Computed values

optB88-vdW gives strontium copper arsenide (SrCuAs) (I41md, #109) (remark: doubtful: the gap is so narrow that the bands may be crossed or inverted) a calculated direct gap Eg,dir of 0.162 eV. r2SCAN-L gives the Mo-Ru-Co compound MoRuCo (P63/mmc, #194) an atomic volume of 13.2 Å³ per atom. evGW@r2SCAN predicts that ordered Li4Sn0.5Ge0.5O4 (Amm2, #38) (sheared by +4.5% between the [010] and [001] axes) has a calculated direct gap Eg,dir of 6.787 eV and a median optical transition energy of 13.61 eV. DFT-r2SCAN predicts that Sr3MgFe2O9 (P-3m1) (-4.5% biaxial strain in the (0001) plane) has a magnetic moment of 0.00 Bohr magnetons per atom. DFT-HSE06 gives B20 RuSi (biaxially strained by +0.75% in the (111) plane) a calculated direct gap Eg,dir of 0.867 eV. Measurements on unstrained RuSi (P213) find a band gap of 0.31 eV (activated resistivity). HSE06@PBE predicts that cesium gold germanide (Cs3AuGe4) (Pmmn, #59) (ε_[010] = -1.5%, uniaxial) has a calculated E_gap of 1.31 eV. DFT-HSE06 predicts that monoclinic BaBiO3 (C2/m) has a calculated E_gap of 0.93 eV. rVV10 gives the Co-Ir-Al compound CoIrAl (F-43m, #216) (up-up-down magnetic order) a magnetic moment of 0.24 Bohr magnetons per atom. SCAN predicts that ordered CdSn0.5Ge0.5AsSb (P1, #1) (remark: doubtful: it includes the strain energy of another functional's geometry) has a formation energy from the elements of -0.06 eV atom⁻¹. DFT-r2SCAN gives the Hg-In compound Hg7In (Fm-3m, #225) an atomic volume of 26.7 Å³ per atom. DFT-PBEsol predicts that 8H-ZnS (biaxially strained by +2.4% in the (11-20) plane) has an effective mass of electrons of 0.16 mₑ. As measured, unstrained ZnS (F-43m) has an electron mass of 0.2 m_e (infrared cyclotron resonance in pulsed fields). DFT-HSE06 predicts that Bi6TeO12 (R-3, #148) has a calculated direct gap Eg,dir of 3.716 eV. DFT-r2SCAN gives the Co-Ag-Al compound CoAg2Al2 (R3m, #160) (opposite spins on successive (11-20) layers) a DOS within ~0.4 eV of EF of 0.428 states/eV per atom and a max. atomic spin moment ms of 1.357 μB. DFT-r2SCAN predicts that the Sc-Pd-Pt compound Sc2PdPt (P4/mmm, #123) (remark: doubtful: the k-mesh, or the interpolation on it, may be too coarse) has a cell length a of 3.327 angstrom and a lattice parameter c of 25.80 angstrom. MACE-MPA-0 (machine-learned potential) gives ordered SrIn0.75Al0.25 (Pmm2, #25) an atomic volume of 34.5 Å³ per atom. HSE12s predicts that niobium boride (Nb3B4) (Immm, #71) (biaxially strained by +2% in the (100) plane) has a strain energy Es of 16.53 meV/atom and a direction-averaged in-plane stress σip (positive for tension) of 12.25 GPa.